Simulation summary

GFN1-xTB (tight binding) gives ruthenium dioxide (P42/mnm) a V/N of 10.6 Å3/atom. In experiments on it, the volume is 10.45 Å³/atom (diffraction).
DFT-LDA gives CrFe4Rh (F-43m) (remark: doubtful) a V/N of 11.0 Å3/atom.
HSE predicts that indium monosulfide (I4/mmm) (at 0.5 GPa) has a V/N of 22.1 Å3/atom. When InS (Pnnm) at ambient pressure is measured, the volume is 23.29 Å³/atom (diffraction).
rev-vdW-DF2 gives NSe2 (Im-3) a V/N of 22.7 Å3/atom.